ordered Sb0.5As2.5Ga2 (Cm) / MACE-MPA-0 (machine-learned potential) (remark: without LO-TO splitting) / highest zone-center phonon frequency 250 cm-1
Fe2BaP2I2 (Immm), uniaxial strain ∥ [100]: +1% / PBEsol / longest distance from P to its first shell of neighbours 2.091 Å / mean transverse strain -0.421 %
21R-SiC, uniaxial strain ∥ [1-100]: +0.75% / PET-MAD-S 1.6 (machine-learned potential) / volume 10.4 Å³/atom; vs measured: unstrained SiC (P3m1): volume 10.35 Å³/atom (diffraction)
CsCl-type AgLa (Pm-3m) / optB88-vdW / bulk modulus 53 GPa; vs measured: bulk modulus 48.9 GPa (270 K, from measured elastic constants)
HgCs2O2 (I4/mmm), -2% biaxial strain parallel to (001) / PBEsol / volume 27.7 Å³/atom; vs measured: unstrained HgCs2O2 (I4/mmm): volume 27.46 Å³/atom (diffraction)
CSi3 (Pmma) / GFN1-xTB (tight binding) / volume 16.6 Å³/atom
SnTaSr2O6 (P4/mmm) / PBEsol (remark: doubtful) / density of states within about 0.2 eV of the Fermi level 0.186 states/eV per atom
Sn2InAg9 (P2) / PBEsol / density of states within about 0.4 eV of the Fermi level 0.286 states/eV per atom
AuNaTe (P6_3/mmc), uniaxial strain ∥ [0001]: -0.5% / vdW-DF / energy relative to the unstrained cell 0.051 meV/atom / uniaxial stress, positive in tension -0.105 GPa
PtRb2C2 (P-3m1), in the Cs2PtC2 lattice / PBEsol / mean electron effective mass 0.28 m_e
ordered NbAs0.5P0.5 (Pc), -0.75% biaxial strain parallel to (001) / PET-OMat-S (machine-learned potential) / energy relative to the unstrained cell 1.787 meV/atom / mean in-plane stress, positive in tension -2.329 GPa
Ti4HfC2N3 (R3m) / PBEsol / volume 10.0 Å³/atom
ordered Sn0.75Si0.25O2 (Cmmm), +2% biaxial strain parallel to (100) / PBE+D3(BJ) / hole mass (harmonic mean over directions) 1.804 m_e / energy relative to the unstrained cell 13.04 meV/atom / mean in-plane stress, positive in tension 8.707 GPa
AlGa5P6 (Cm), [001], [010] shear strain component = +1.5% / PBE (remark: doubtful: the result may have an error that comes from the set-up or the analysis) / hole mass (harmonic mean over directions) 0.242 m_e
Ge2SbGaTe5 (P3m1) / rev-vdW-DF2 / volume 28.4 Å³/atom
SnCsBr2I (Amm2), uniaxial strain ∥ [001]: +1% / PET-MAD-S 1.6 (machine-learned potential) / energy relative to the unstrained cell 0.314 meV/atom / uniaxial stress, positive in tension 0.236 GPa
SrLi4N2 (I4_1/amd) / PBEsol+D3(BJ) / hole mass (harmonic mean over directions) 4.180 m_e
RuCoNi2Ge4 (Pm) / r2SCAN / formation energy -0.22 eV/atom
GeSSe (C2), I212121 ordering / LDA / calculated band gap 1.49 eV
tetragonal perovskite TiPbO3, uniaxial strain ∥ [110]: +0.75% / GW (G0W0@LDA) / calculated smallest direct gap 4.411 eV
Sn2NiPt (P-3m1) / optB86b-vdW / volume 18.8 Å³/atom
wurtzite GaN (P63mc), +2.4% biaxial strain in the (11-20) plane / PBEsol / volume 11.8 Å³/atom; vs measured: unstrained GaN (P63mc): volume 11.52 Å³/atom (diffraction)
PbBi2Ca (P4/mmm) / PBEsol / lowest optical phonon at the zone centre (negative if imaginary) 55.38 cm⁻¹
Co2IrRu (P4/mmm) / PET-OMat-S (machine-learned potential) / elastic constant C44 195.2 GPa / Poisson's ratio (Hill average) 0.238 / longitudinal speed of sound in a polycrystal 5.477 km/s / transverse speed of sound in a polycrystal 3.212 km/s / elastic Debye temperature 458.1 K
NaTiS2 (R-3m), on the lattice of NaCrS2 / PBE / net magnetic moment 0.14 μB/atom
AlIn2B3N6 (P3m1) / rev-vdW-DF2 / density of states within about 0.4 eV of the Fermi level 0.377 states/eV per atom
PtSnS4 (P3m1) / r²SCAN+D3(BJ) / formation energy -0.55 eV/atom
ordered Hf0.25Ti0.75Si (P2_1/m), ordered, space group P21/m, 40% unlike pairs / LDA / formation energy -0.85 eV/atom
Al2Ga2GeO8 (Cm), +1.6% biaxial strain parallel to (001) / PBE / energy relative to the unstrained cell 5.314 meV/atom / mean in-plane stress, positive in tension 5.171 GPa
Sn2AlGaMn2 (P4mm) / MACE-MPA-0 (machine-learned potential) / volume 17.8 Å³/atom
ordered Hf1.5Zr1.5N2 (C2/m), uniaxial strain ∥ [001]: -3% / PBE / longest distance from Zr to its first shell of neighbours 2.295 Å / mean transverse strain 0.742 %
W3NbS8 (P-6m2), uniaxial strain ∥ [0001]: -1% / RPBE / density of states within about 0.4 eV of the Fermi level 0.186 states/eV per atom